DFT results

PBE+D3(BJ) run on TiSnS2Se2 (C2/m), +3% uniaxial deformation along [010] finished: mean atomic volume = 22.4 Å³ per atom
PBE+D3(BJ) run on SnSbCl (P3m1), at 2 GPa finished: mean atomic volume = 28.3 Å³ per atom
PBE run on In2AsSb (R-3m), ε_biax = +2% in the (10-10) plane finished: mean atomic volume = 26.9 Å³ per atom
SevenNet-l3i5 (machine-learned potential) run on InAlN2 (P3m1) finished: mean atomic volume = 13.3 Å³ per atom
PBEsol run on CoPt2NiSi2 (R3m), at p = 10 GPa finished: mean atomic volume = 12.9 Å³ per atom
PET-OMat-S (machine-learned potential) run on Pd3Au3Sn2 (Pmm2), at p = 4 GPa finished: mean atomic volume = 17.3 Å³ per atom
PET-OMat-S (machine-learned potential) run on SnC5Si2 (Cm) finished: mean atomic volume = 10.9 Å³ per atom
r2SCAN+rVV10 run on Ge4SSe2Te (Pm), ordered Pm structure with 44% unlike-atom pairs finished: mean atomic volume = 24.2 Å³ per atom
MACE-MPA-0+D3(BJ) (machine-learned potential) run on W3MoSe8 (Imm2), ε_biax = +0.8% in the (010) plane finished: mean atomic volume = 20.9 Å³ per atom
PBEsol run on cubic perovskite PbMoO3 (Pm-3m), at 2 GPa finished: mean atomic volume = 12.4 Å³ per atom
PBEsol run on GaAlNP (Pmc21), +0.75% biaxial strain in the (001) plane finished: mean atomic volume = 15.2 Å³ per atom
MACE-MPA-0 (machine-learned potential) run on In2GaAlO6 (Cm) finished: mean atomic volume = 12.3 Å³ per atom
PBE run on Pt6Ge2Si (P-6) finished: mean atomic volume = 15.6 Å³ per atom
LDA run on TaNb2C3 (Immm), -1% biaxial strain in the (001) plane finished: mean atomic volume = 10.7 Å³ per atom
MACE-MPA-0+D3(BJ) (machine-learned potential) run on Pb2HfZrO6 (P4/mmm), at p = 9 GPa finished: mean atomic volume = 13.7 Å³ per atom
CHGNet 0.3.0 (machine-learned potential) run on pyrite-type PdSb2, -3% uniaxial deformation along [110] finished: mean atomic volume = 23.6 Å³ per atom; vs experiment: unstrained PdSb2 (Pa-3): volume = 22.51 Å³/atom (diffraction)
PBE run on FeCoNi2 (F-43m) finished: mean atomic volume = 11.3 Å³ per atom
MACE-MPA-0 (machine-learned potential) run on W2MoS6O3 (Cmmm), at p = 3 GPa finished: mean atomic volume = 21.9 Å³ per atom
PET-OMat-S (machine-learned potential) run on Co2B (I4/mcm), ε_biax = -1.5% in the (001) plane finished: mean atomic volume = 8.5 Å³ per atom; vs experiment: unstrained Co2B (I4/mcm): volume = 8.85 Å³/atom (diffraction)
PBEsol run on fluorite-type Al2Cu (Fm-3m), -2% biaxial strain in the (001) plane finished: mean atomic volume = 15.2 Å³ per atom; vs experiment: unstrained Al2Cu (I4/mcm): volume = 14.96 Å³/atom (diffraction)
PET-OMat-S (machine-learned potential) run on VS (Cmcm) finished: mean atomic volume = 13.3 Å³ per atom; vs experiment: VS (P63/mmc): volume = 14.21 Å³/atom (diffraction)
PET-OMAD-S (machine-learned potential) run on Cd2Ge2N3Cl3 (R3) finished: mean atomic volume = 16.5 Å³ per atom
SevenNet-0 (machine-learned potential) run on MgY2Ge2 (P4/mbm) finished: mean atomic volume = 22.7 Å³ per atom
r2SCAN+rVV10 run on TiPtSi (Pnma) finished: mean atomic volume = 14.6 Å³ per atom